formula & symmetry & system & theory & average volume per atom [Å³ per atom] & experiment \\
\hline
ThRhPd2 & Cmcm, #63 & NM calculation & r²SCAN+rVV10 & 17.9 & - \\
PdZn5 & P-62m, #189 & - & r2SCAN & 13.9 & - \\
Sm9Ga4 & I4/m & - & r2SCAN & 27.8 & volume 27.86 Å³/atom (diffraction) \\
La2CuAlO6 & R-3, #148 & - & r²SCAN+U & 11.3 & - \\